chalcopyrite CuInS2 (I-42d), +1% uniaxial strain along [100]
functional: DFT (PBEsol)
mean atomic volume: 21 Å³/atom
experiment: unstrained CuInS2 (I-42d): volume 21.22 Å³/atom (diffraction)

MnRh2WO8 (Cmmm), (100) biaxial strain, ε = -1.2%
functional: r2SCAN meta-GGA
mean atomic volume: 10 Å³/atom

Y2Co2CIn2 (C2/m), at a pressure of 2.5 GPa
functional: DFT (PBEsol)
mean atomic volume: 18 Å³/atom

Cd5HgS3Te3 (Cm), (001) biaxial strain, ε = +1.6%
functional: r2SCAN meta-GGA
mean atomic volume: 31 Å³/atom

HgAl4As4S (R3m)
functional: DFT (PBEsol)
mean atomic volume: 23 Å³/atom

phosphoric acid (Cm), at a pressure of 2 GPa
functional: rev-vdW-DF2
mean atomic volume: 8 Å³/atom
experiment: H3PO4 (P212121) at ambient pressure: volume 8.64 Å³/atom (295 K, diffraction)

bismuth dioxide (C2/c)
functional: r2SCAN meta-GGA
mean atomic volume: 14 Å³/atom
experiment: volume 13.98 Å³/atom (diffraction)

distorted-rutile niobium dioxide (I41/a)
functional: rev-vdW-DF2
mean atomic volume: 12 Å³/atom
experiment: volume 11.59 Å³/atom (diffraction)

ScAsS4 (I-4)
functional: HSE06 hybrid DFT
remark: doubtful: it relaxed to a cell whose proportions differ from the given one's by over 8%
mean atomic volume: 27 Å³/atom

Hf2MoMn3 (R-3m)
functional: DFT (PBEsol)
mean atomic volume: 15 Å³/atom

Sr2Bi2S7 (Imma), at 4 GPa
functional: PET-OMat-S (machine-learned potential)
mean atomic volume: 25 Å³/atom

ZnInAsSe (R3m), (0001) biaxial strain, ε = +3%
functional: r2SCAN meta-GGA
mean atomic volume: 27 Å³/atom